Mg2Ni3P (R-3m): calculated and measured properties

Lattice constant a
- calculated, DFT-PBEsol: 4.921 Å
- calculated, DFT-PBE: 4.989 Å
- expt.: 4.971 Å (X-ray diffraction)

Lattice constant c
- calculated, DFT-PBEsol: 10.75 Å
- calculated, DFT-PBE: 10.85 Å
- expt.: 10.961 Å (X-ray diffraction)